DFT results

rhombohedral perovskite AlBiO3 by CHGNet 0.3.0 (machine-learned potential) → cell volume per atom 11.4 Å^3/atom
TaTiO4 [P-4m2], pressure: 2.5 GPa by DFT (PBEsol) → cell volume per atom 9.9 Å^3/atom
TaNbC [P-3m1], -1.5% biaxial strain in the (11-20) plane by PET-OMat-S (machine-learned potential) → cell volume per atom 13.8 Å^3/atom
3C-Ag by SevenNet-0 (machine-learned potential) → cell volume per atom 18.1 Å^3/atom; vs experiment: volume 17.05 Å³/atom (293 K, diffraction)